First-principles data

cubic lanthanum dihydride, reaction: release_H2; the RPA on a reaction (on r2SCAN's orbitals); reaction energy for H2 release in the random phase approximation 1.98 eV per molecule
NaCuHfS3 (Cmcm, No. 63); HSE06 hybrid DFT; calculated E_g^dir 1.61 eV; calculated band gap with SOC 1.57 eV [expt.: NaCuHfS3 (Pnma): band gap 1.5 eV (powder, diffuse reflectance)]
RaOs2O6 (P-31m, No. 162); HSE06 hybrid DFT; calculated E_g^dir 2.31 eV
AuCrF3 (P1, No. 1); r2SCAN+U; density 7.71 g/cm³; signed distance to the hull of all other phases (positive above) 67 meV atom⁻¹; total density of states (TDOS) at E_F 0.07 per eV per atom
Mn5NiSi6 (P21/m); r2SCAN meta-GGA; G-modulus 80 GPa; Young's modulus 193 GPa
aluminum nitride (AlN) (R-3m, No. 166); r2SCAN meta-GGA; density 2.94 g/cm³; signed distance to the hull of all other phases (positive above) 1074 meV atom⁻¹; cohesive energy 4.75 eV per atom [expt.: AlN (P63mc): cohesive energy 5.76 eV per atom (heats of formation); AlN (wurtzite, P63mc): density 3.26 g/cm³ (300 K)]
Ba6Ni3O10 (Imm2); r2SCAN meta-GGA (remark: the magnetic order is undecided); net magnetic moment μ 0.13 μB/atom
RhNb2O7 (C2/c, No. 15); r2SCAN+rVV10; enthalpy of formation -2.30 eV per atom